{"compound": "IrNiAg₃Ru₂", "space_group": "Cm", "method": "SevenNet-l3i5 (machine-learned potential)", "lowest zone-center optical phonon frequency (negative if imaginary) [cm⁻¹]": 46.60}
{"compound": "Ba₂CoAuN", "space_group": "P4/mmm", "method": "MACE-MPA-0 (machine-learned potential)", "cell volume per atom [Å³/atom]": 24.6}
{"compound": "YSeCl", "space_group": "Pmmn", "system": "keeping the YSCl lattice", "method": "r²SCAN+D3(BJ)", "electron band mass [mₑ]": 0.63}
{"compound": "MgCdGe2P3As", "space_group": "P1", "method": "MACE-MPA-0 (machine-learned potential)", "remark": "without LO-TO splitting", "highest optical phonon frequency at Γ [cm⁻¹]": 341}
{"compound": "CuS2C2O6F6", "space_group": "P-1", "method": "PBE0", "theoretical energy gap [eV]": 4.03}
{"compound": "EuAu", "space_group": "Cmcm", "method": "PBEsol", "total magnetic moment per atom [Bohr magnetons per atom]": 3.56}
{"compound": "dimolybdenum carbide (Mo₂C)", "space_group": "Pbcn", "system": "+1.5% biaxial strain parallel to (100), zero out-of-plane strain", "experiment": "unstrained Mo2C (Pbcn): band gap = 0 eV (a metal, no gap)", "method": "HSE06", "theoretical energy gap [eV]": 0.00}
{"compound": "Ti₃Nb₃Pt₂", "space_group": "R32", "method": "LDA", "cell volume per atom [Å³/atom]": 15.7}